Computed values

Within HSE, CaPtF6 in R-3 is found to have a computed band gap E_g of 5.0 eV.
The (11-20) surface of ZnSbO3 in R3 was studied in HSE06, as a correction to r2SCAN+rVV10 (remark: from the mean of two faces 0.6 eV apart), where its IP_HSE06 equals 6.20 eV and its E_vac − E_C (HSE06) equals 3.92 eV.
Within r²SCAN, lanthanum magnesium silicide (La2MgSi2) in P4/mbm is found to have an average vacancy-set energy of 2.07 eV.
The (001) surface of CaTe2O5 in P21/c was studied in r²SCAN (remark: perhaps lowered by a distortion), where its surface energy σ equals 0.4 J/m2.
Interstitial B in La9Ni5O19 in Fmm2 was studied in r2SCAN+U (remark: may include the filling of a band), where its B binding energy (one added atom) equals 4.41 eV.
magnesium gallium hydride (MgGaH5) in Pnma was studied in r²SCAN, where its G equals 14 GPa and its Young's modulus E equals 33 GPa.
Within r²SCAN, the Li-Ag-Cd compound Li6Ag5Cd in C2/m is found to have a computed band gap E_g of 0.0 eV.
Within B3LYP, Cd11V(CN2)12 in C2/m is found to have a mass density of 4.51 g cm⁻³ and an E_hull (compound itself excluded from the hull) of 89 meV per atom.
V(O)[0] in potassium praseodymium oxide (KPrO2) in R-3m (O-rich) was studied in r²SCAN, where its defect formation enthalpy ΔH_f equals 6.8 eV.
Within HSE, Ca3GaN3 in P63/m is found to have a V/N of 16 Å^3/atom.
Within r²SCAN, the La-Ir-In compound LaIrIn4 in Cmcm is found to have a V/N of 24 Å^3/atom.
the Nb-Ni-Al compound NbNiAl in Amm2 was studied in r²SCAN, where its bulk modulus equals 178 GPa.
Y4Mo4O11 in Pbam was studied in r²SCAN, where its mass density equals 6.36 g cm⁻³, its E_hull (compound itself excluded from the hull) equals -43 meV per atom and its cohesive energy per atom equals 6.65 eV per atom.
indium selenide (In4Se) in I4/m was studied in r2SCAN+rVV10, where its net spin moment equals 0.0 Bohr magnetons per atom.
Ni2NbBO6 in Pnma was studied in HSE, where its V/N equals 10 Å^3/atom. Experimentally, it has a volume of 9.73 Å³/atom (diffraction).
scandium ruthenium silicide (Sc2RuSi2) in C2/m was studied in GGA-PBEsol, where its formation enthalpy equals -0.9 eV per atom.